Calculated properties

crystal  space group  functional  remark  formation energy [eV/atom]  experiment
W2Mo2Al3Pt  Cmm2  LDA  doubtful: it includes the strain energy of another functional's geometry  -0.2  -
BAl2PAs2  I-4m2  r²SCAN+D3(BJ)  -  -0.3  -
Ti2NbAl5  Pmm2  HSE06  -  -0.5  -
PdNiBr6  R-3  GGA-PBEsol  not the ground state; doubtful  -0.4  -
Sn5Se7  C2/m  HSE06  -  -0.4  -
LaGa2  Fd-3m  r²SCAN+SOC  -  -0.6  LaGa2 (P6/mmm): formation enthalpy = -207.6 kJ/mol (298 K, direct synthesis calorimetry)
Ga4NP2Sb  P-4m2  HSE06  -  -0.2  -
Zn2Sn2P3Sb  C2  SG4  -  -0.1  -
Au3In  Pmm2  GGA-PBEsol  -  -0.1  -
MoVS3Se  P3m1  rVV10  -  -0.9  -
TiNi  Pnma  GGA-PBEsol  -  -0.4  TiNi (phase not stated): formation enthalpy = -66.53 kJ/mol, or -0.3448 eV/atom (298 K)
MgZrF6  Fm-3m  r²SCAN  -  -4.0  -